crystal, symmetry, case, method, remark, result, experimental value
HfVO4, "P-4m2, tetragonal", -, AM05, doubtful: it includes the strain energy of another functional's geometry, formation enthalpy -2.8 eV atom⁻¹, -
Pd6Ge2Si, "P-6, hexagonal", -, MACE-MPA-0 (machine-learned potential), -, second-order elastic constant C44 71.78 GPa; Voigt-Reuss-Hill Poisson ratio ν_VRH 0.370; vL (polycrystal) 4.539 km/s; polycrystalline transverse sound velocity 2.060 km/s; θD from elastic constants 279.1 K, -
Sr2TiZrO6, P4/mmm, -, PBE, doubtful, average electron effective mass 0.70 m₀, -
HfSSe, "P-3m1, trigonal", -, r2SCAN+rVV10, -, calculated minimum direct band gap 1.899 eV, -
Na2Cu2TeO6, C2/m, -, r2SCAN+rVV10, doubtful, average electron effective mass 5.44 m₀, -
BaFe2Al9, "P6/mmm, hexagonal", under biaxial strain of -1.5% in the (0001) plane, PBE, doubtful, average DOS within approximately ±0.4 eV of the Fermi level 0.533 states/eV per atom, -
NaSbTe2, R-3m, -, LAK, -, formation enthalpy -0.5 eV atom⁻¹, -
ordered Sn0.5Si0.5O2, "Cmmm, orthorhombic", under biaxial strain of +1.6% in the (100) plane, PBE, -, maximum first-shell bond length around tin 2.142 angstrom; out-of-plane strain ε⊥ for the (100) orientation -0.764 %, -
Pt, Fm-3m, -, r2SCAN, -, cell volume per atom 15 A^3/atom, volume = 15.08 Å³/atom (diffraction)
Cr4MnFeB4, "P4/m, tetragonal", -, r2SCAN, -, average DOS within approximately ±0.2 eV of the Fermi level 0.561 states/eV per atom; spin polarisation in the vicinity of the Fermi level 13.93 %; largest on-site spin moment 2.069 μB, -
ScB2N3, "Cmc21, orthorhombic", -, PBEsol, -, formation enthalpy -1.1 eV atom⁻¹, -
CoNiB2, P4/mmm, -, AM05, -, calculated electronic band gap 0.0 eV, -
CuAu-ordered In0.5Ga0.5Sb, -, under biaxial strain of +1% in the (001) plane, PBE+D3(BJ), -, min. optical phonon freq. at Γ (imag. as negative) 39.26 cm⁻¹, -
ZrTiNb2N4, "C2/m, monoclinic", under uniaxial strain of +2% in the [100] direction, MACE-MPA-0 (machine-learned potential), -, total energy per atom referenced to zero strain 2.687 meV atom⁻¹; σ_uniaxial (tensile > 0) 4.147 GPa, -
K2ClBr, R-3m, +1% biaxial strain in the (0001) plane, LDA, -, calculated electronic band gap 4.5 eV, -
GaBP2, "P-4m2, tetragonal", -, AM05, -, calculated minimum direct band gap 0.686 eV, -
GeZnO2, "R-3m, rhombohedral", -, PBEsol, -, cell volume per atom 11 A^3/atom, -
AuCuSn2, "Pmma, orthorhombic", -, r2SCAN, doubtful: it includes the strain energy of another functional's geometry, formation enthalpy -0.1 eV atom⁻¹, -
Mo4IrPt3, Pmm2, -2.25% biaxial strain in the (001) plane, LDA, -, maximum first-shell bond length around molybdenum 2.828 angstrom; out-of-plane strain ε⊥ for the (001) orientation 1.633 %, -
InGaS2, P-6m2, -, HSE06, -, calculated minimum direct band gap 1.915 eV, -
NaAlHf2O6, "P4/mmm, tetragonal", -, MACE-MPA-0 (machine-learned potential), -, formation enthalpy -2.5 eV atom⁻¹, -
LaYTe6, -, "2D slab, +1.5% in-plane biaxial strain", PBEsol, -, total energy per atom referenced to zero strain 6.104 meV atom⁻¹; average in-plane stress (tensile positive) 2.653 N/m, -
spinel GeFe2O4, -, "+1.5% biaxial strain parallel to (111), zero out-of-plane strain", PBEsol, -, average DOS within approximately ±0.4 eV of the Fermi level 0.471 states/eV per atom; spin polarisation in the vicinity of the Fermi level -98.24 %; largest on-site spin moment 3.418 μB; total energy per atom referenced to zero strain 5.759 meV atom⁻¹, "unstrained GeFe2O4 (Fd-3m): ordered moment = 4.05 μB (for Fe, 1.8 K, neutron powder diffraction)"
Sc3InN4, R-3m, -, PBEsol, -, a 3.207 angstrom; cell parameter along the c axis 31.10 angstrom; density ρ 5.499 g/cm^3; mean NN distance 2.246 angstrom; minimum first-shell distance around N 2.226 angstrom; maximum first-shell bond length around nitrogen 2.305 angstrom, -